Simulation summary

Formula	Space group	System	Functional	Remark	Result	expt.
Hf3ZrS5Se3	P3m1	neutral S-on-Se antisite (site 3 of 3), 36-atom cell, from the pure elements	r2SCAN+D3(BJ)	-	E_form -0.5 eV	-
GaFe2Sr3O9	P-3m1, #164	neutral Sr vacancy (VSr) (site 1 of 2), 45 atoms per supercell	r²SCAN	-	density of states within about 0.4 eV of the Fermi energy 0.234 states/eV per atom; max. atomic spin moment ms 2.735 Bohr magnetons	-
HgCsBrI2(010)	P21/m, #11	t_film = 13.4 Å	r²SCAN	-	IP 6.3 eV	-
iron disilicide	P4/mmm, #123	Si-site Re (ReSi), 1 out of 16	AM05	-	density of states within about 0.4 eV of the Fermi energy 0.498 states/eV per atom	-
MgTaCu4	F-43m	-	r²SCAN	-	theoretical bandgap 0.0 eV	-
iron digermanide	I4/mcm, #140	Ge-site Mg (MgGe), 1 out of 16	GGA-PBEsol	-	a 5.845 Å; unit cell dimension c 4.863 Å; mean distance between the dopant and its 15 nearest neighbours 2.874 Å; lattice volume change on a per-atom basis 0.999 %	-
Ba2ScRuO6	Fm-3m	-	GGA-PBEsol	not the ground state; doubtful: the moment doesn't fit the electron count, so bands are partly filled on this k-mesh	density of states within about 0.4 eV of the Fermi energy 0.289 states/eV per atom; near-EF spin polarization 36.50 %; max. atomic spin moment ms 1.471 Bohr magnetons	ordered moment = 2.04 μB (for Ru, 3 K, neutron powder diffraction)
Cd2ZnSSe2	Cmc21	(110) surface, 18.6 Å film	GGA-PBEsol	-	surface formation energy 0.7 J m-2	-
VTi3C2N2	C2/m, #12	-	GGA-PBEsol	-	ΘD (elastic) 965.3 K	-
tetradymite-type Sb2SeTe2	-	Sb-site In (InSb), 1 out of 14	MS0	doubtful: it includes the strain energy of another functional's geometry	substitutional energy -0.5 eV	-
ordered NbW0.5Mo0.5(110)	Fm-3m, #225	t_film = 4.5 Å	LDA	-	work function φ 4.3 eV	-
TlBa2KI6	R3, #146	-	r²SCAN	-	theoretical largest Eg near the Fermi energy 4.343 eV; theoretical highest occupied to lowest unoccupied eigenvalue gap 4.343 eV	-